DFT results

| Crystal | Symmetry | System | measured | Method | Remark | Result |
|---|---|---|---|---|---|---|
| ScInF6 | R-3 | start: r²SCAN | - | GW (G0W0@r²SCAN) | - | calculated electronic band gap 10.52 eV |
| WNiB | Pnma | (210) surface | - | r2SCAN | on (210), O next to W, H to B and Ni | dissociative chemisorption energy of H2O with fragments on neighbouring sites at the r²SCAN level -1.54 eV |
| K2PbO3 | P63/mcm | (11-20) surface | - | r2SCAN | with the H2O split | cation-site H2O adsorption energy -1.72 eV |
| Ba2 O6 Pa1 Sc1(100) surface | Fm-3m | - | - | r2SCAN | - | surface energy 1.01 J/m² |
| Al2 Mo3 Nb3 | R32 | - | - | r2SCAN | - | magnetic moment 0.00 Bohr magnetons per atom |
| PtCu6 | R-3m | (10-17) surface | - | r2SCAN | - | surface energy 1.59 J/m² |
| Ag5 Ba1(10-10) surface | P6/mmm | - | - | r2SCAN | - | surface energy 0.69 J/m² |
| Be1 O7 Si2 Sr2(110) surface | P-421m | - | - | r2SCAN | - | surface energy 1.19 J/m² |
| Lu7Bi8RhO32 | C2 | (21-1) surface | - | r2SCAN | may be polar | surface energy 0.98 J/m² |
| ordered Mg0.25Cd0.75Te(100) surface | P-43m | - | - | r2SCAN | on (100), nearest to Cd and Te | energy barrier for dissociating gaseous H2 on the surface (r²SCAN) 1.457 eV; dissociative chemisorption energy of H2 with fragments on neighbouring sites at the r²SCAN level 1.07 eV; r2SCAN transition-state energy for H2 dissociation 1.46 eV |
| cubic spinel zinc indate | - | - | - | r2SCAN | - | ρ_calc 6.71 g/cm^3; energy above the convex hull of competing phases 33 meV per atom; energy of cohesion 4.28 eV per atom |
| Ni3Ge2 | R-3m | - | - | r2SCAN | - | ΔHf -0.26 eV per atom |
| MAX-phase Zr2GaC | - | S at infinite dilution | - | r2SCAN | - | ΔH_sol(S on C site) -2.44 eV; ΔH_sol(S on C site) at saturation 1.15 eV; misfit volume of substitutional sulfur on the carbon sublattice 7.9 Å³ |
| ordered Ge0.125Si0.875 | P-43m | - | - | r²SCAN+rVV10 | - | bulk elastic modulus 96 GPa |
| Ba1 Mg11(210) surface | I41/amd | - | - | r2SCAN | - | electron work function 3.45 eV |
| Ga7Al24SbN32 | Cm | - | - | r²SCANh | - | volume 10.8 Å3/atom |
| Ga1 Sb3 Ti2 | P-4m2 | - | - | r2SCAN | - | calculated electronic band gap 0.00 eV |
| LiMgSb | F-43m | - | - | r2SCAN | - | ΔHf -0.45 eV per atom |
| defect chalcopyrite zinc thiogallate | - | - | - | r2SCAN | - | calculated minimum vertical gap between the valence and conduction bands 2.91 eV |
| Ag1 La1 Ni1(010) surface | Cmcm | non-spin-polarized | - | r2SCAN | - | surface energy 0.97 J/m² |
| strontium metasilicate | Pm-3m | N incorporated on the O sublattice (N_O) | - | the study of a defect in HSE06 (with r²SCAN's lattice and size correction) | - | depth of the defect donor level from the conduction band edge (HSE06 hybrid functional) 3.59 eV; HSE06 defect acceptor level above the VBM 1.97 eV; deepest defect level from the nearest band edge (HSE06) 1.97 eV |
| ordered Hf0.5Ti1.5N(010) surface | Amm2 | - | - | RPBE | - | RPBE molecular adsorption energy of CO -2.23 eV |
| Cu2 In2 S3 Se1 | C2 | Br interstitial (Br_i) | - | r²SCAN, against HSE06's band edges | - | donor ionisation energy (EC − ED) 0.51 eV; deepest defect level measured from the nearest band edge 0.51 eV |
| Cu2 Se8 Tl2 Zr3 | C2/m | - | - | r²SCAN+rVV10 | - | ρ_calc 6.57 g/cm^3; energy above the convex hull of competing phases -4 meV per atom; energy of cohesion 4.64 eV per atom |
| Ba5Zn6 | Cmmm | - | - | r²SCAN+rVV10 | - | ρ_calc 5.04 g/cm^3; energy above the convex hull of competing phases 34 meV per atom; energy of cohesion 2.09 eV per atom; density of states at the Fermi level 0.90 per eV per atom |
| C3 Ti2 V2(0001) surface | R-3m | - | - | r²SCAN+rVV10 | - | surface energy 2.87 J/m² |
| Bi1 In3 Se2 | I4/mmm | - | - | r²SCAN+rVV10 | - | calculated electronic band gap 0.00 eV |
| B6 Mo1 Ti2 | P6/mmm | - | - | r2SCAN | - | volume 8.5 Å3/atom |
| Ca3 Pb1 Se4 | Pmmm | - | - | G0W0@r²SCAN (with r²SCAN's spin-orbit coupling added) | - | calculated Eg^dir (G0W0+SOC) 2.41 eV; calculated offset of the smallest direct gap above the band gap in G0W0 with SOC 0.00 eV |
| Ag1 Te5(001) surface | Cmcm | - | - | r2SCAN | - | surface energy 0.12 J/m² |
| As1 La1 Te1 | Pnma | - | volume 28.05 Å³/atom (153 K, diffraction) | r²SCANh | - | volume 28.8 Å3/atom |
| Mg1 O4 Te1(010) surface | P2/c | - | - | r2SCAN | - | surface energy 0.95 J/m² |